First-principles data

| Formula | Space group | System | Functional | Calculated E$_{gap}$ [eV] | experiment |
|---|---|---|---|---|---|
| Na4Cl3F | Pm-3m | - | hybrid DFT (HSE06) | 6.7 | - |
| ordered Mg$_{0.5}$Zn$_{0.5}$O | P4/mmm | ε$_{biax}$ = -1.2% in the (001) plane | PW91 | 1.6 | Mg0.5Zn0.5O (alloy): band gap = 4.5 eV (film) |
| TaTiC$_2$ | P4/mmm | SL with (m, n) = (1, 1) | DFT (PBE) | 0.0 | - |
| Janus SnSSe | P3m1 | ε$_{biax}$ = +1% in the (0001) plane | PBEsol+D3(BJ) | 0.4 | SnSSe (alloy, P-3m1): band gap = 1.59 eV (nanostructure, diffuse reflectance) |
| ilmenite-type MgGeO3 | R-3 | at 8 GPa | HSE06@PBE | 6.2 | MgGeO3 (Pbca) at ambient pressure: optical gap = 5.68 eV (polycrystal, 295 K, diffuse reflectance) |
| zinc silicon nitride (ZnSiN$_2$) | P3m1 | - | GLLB-SC | 1.9 | - |
| SrGaGeH | P3m1 | - | LAK | 1.0 | - |
| Mo2AlN | P63/mmc | on the lattice of Ti2AlN | DFT (PBEsol) | 0.0 | - |